Computed values

Li2AgPb (F-43m, No. 216) by DFT-r2SCAN => mean Bader basin volume (Li) 4.0 Å³, mean Bader basin volume (Ag) 28.9 Å³, mean Bader basin volume (Pb) 37.9 Å³
BaTcO4 (I41/a, No. 88) by DFT-HSE06 => theoretical band gap 1.63 eV
Zr3Pt2In3 (P-62m, No. 189) by DFT-r2SCAN => formation energy -0.80 eV per atom
Ce2Co5B2 (P63/mmc, No. 194) by DFT-r2SCAN => volume 12.2 Å³ per atom; vs experiment: volume 12.58 Å³/atom (diffraction)
BiRuO4 (P21/c) by DFT-r2SCAN => sizes of spin moments (with spin-orbit coupling, Ru) 1.24 μB
CsZnPdF5 (Imma, No. 74) by DFT-r2SCAN => quadrupole coupling size (Zn) 5.46 MHz, highest NQR line (Zn) 1.60 MHz
TaNbGe4 (C2/m, No. 12) by DFT-r2SCAN => colour CIELAB (L*) 78, colour CIELAB (a*) 0.00, colour CIELAB (b*) -3, colour CIELAB (C*) 3
MgTi4O8 (F-43m, No. 216) by r2SCAN+U => shear modulus 63.5 GPa, Young's modulus 163 GPa, Poisson ratio 0.29, density 3.74 g/cm³, hydrostatic bulk modulus 127 GPa, universal anisotropy index 0.34
LaCoF7 (P21/c) by r2SCAN+U => mean Bader charge (La) 2.44 e, mean Bader charge (Co) 2.05 e, mean Bader charge (F) -0.64 e
TiPd8Zn2 (Immm, No. 71) by DFT-r2SCAN => resistivity times mean free path along worst axis 22.7 ×10⁻¹⁶ Ω m²
Cu2ZnSiSeS3 (Cm, No. 8) by DFT-r2SCAN => elastic constant (C46) -0.5 GPa
LaScAg2Sn2 (P3m1, No. 156) by DFT-r2SCAN => states at Fermi level with spin-orbit coupling 0.18 per eV per atom
EuTiO3Cl (C2/m) by DFT-r2SCAN => site moments (Eu) 5.92 μB, site moments (Cl) -0.04 μB
Hg2AsCl2 (C2/m) by DFT-HSE06 => theoretical band gap 2.26 eV
Ti4C2O (C2/m, No. 12) by DFT-r2SCAN => elastic constant (C46) -31.3 GPa
Mn2CoNi9 (P4/mmm, No. 123) by DFT-r2SCAN => magnetisation 1.39 T, spin polarisation at Fermi level -57 %
PtVSe5 (Cmcm, No. 63) by r2SCAN+rVV10 => interband ε2 (0.5 eV) 27, interband ε2 (0.75 eV) 22, interband ε2 (1 eV) 20, interband ε2 (1.25 eV) 19, interband ε2 (1.5 eV) 18, interband ε2 (2 eV) 13
SrAuSbTe3 (P21/m) by r2SCAN+rVV10 => volume 31.1 Å³ per atom
C7H3NO4Pb (P21/c, No. 14) by r2SCAN+rVV10 => hole density of states mass 5.6 m_e, effective density of valence states at 300 K 3.4e+20 per cm³, distance to the next valence band 0.00 eV
Rh3Sb (P63/mmc) by DFT-HSE06 => theoretical band gap 0.00 eV
La6SiTe5 (C2/m, No. 12) by r2SCAN+rVV10 => states at the Fermi level 0.52 per eV per atom
AcBrCl2 (Pm, No. 6) by r2SCAN+rVV10 shifted to the HSE06 gap => refractive index at long wavelengths 1.88, electronic permittivity 3.55, refractive index at 589 nm 1.92, birefringence at long wavelengths 0.031, birefringence at 589 nm 0.033, Abbe number 39
YU2O6 (Imm2, No. 44) by r2SCAN+U shifted to the HSE06 gap => theoretical onset above band gap 0.14 eV, onset of direct absorption at 10 per μm 1.87 eV, direct absorption at 589 nm 9.8 per μm, efficiency of an ideal solar cell 0.5 μm thick by direct absorption 22.5 %
Ba2PrRuO6 (C2/m, No. 12) by DFT-r2SCAN => field gradient Vzz (Ba) -3.05 ×10²¹ V/m², field gradient's asymmetry (Ba) 0.73, quadrupole coupling size (Ba) 17.4 MHz, highest NQR line (Ba) 9.44 MHz, field gradient Vzz (Ru) 0.32 ×10²¹ V/m², field gradient's asymmetry (Ru) 0.15